Simulation summary

Task: estimate the PBEsol result for B20 MnSi (No. 198) (+0.5% biaxial strain in the (001) plane).
Answer: D(E) averaged from about 0.2 eV below to about 0.2 eV above EF 0.662 states/eV per atom, spin polarization ratio near the Fermi energy -47.82 % and largest single-site spin moment (m_max) 1.028 μ_B
As measured, unstrained MnSi (P213) has an ordered moment of 0.4 μB (for Mn, roughly, in the limit of 0 K).

Q: What does SevenNet-0 (machine-learned potential) give for MgZnGe2O6 (R3) (-0.8% uniaxial strain along [0001])?
A: The ΔE vs. the undeformed cell is 0.448 meV per atom and the uniaxial stress (tension positive) is -1.749 GPa.